Calculated properties

1. Ca3BiCl3 [Pm-3m]: r2SCAN meta-GGA volume 30.9 Å3/atom
2. barium titanium oxide (BaTiO3) [Amm2]: MS2 volume 12.9 Å3/atom; vs observed: volume 12.85 Å³/atom (diffraction)
3. Ga3AlN4 [Pmc21], -1.5% uniaxial strain along [100]: PET-OMAD-S (machine-learned potential) volume 11.1 Å3/atom
4. CdZnSe2 [P63mc]: Stillinger-Weber (force field) volume 25.1 Å3/atom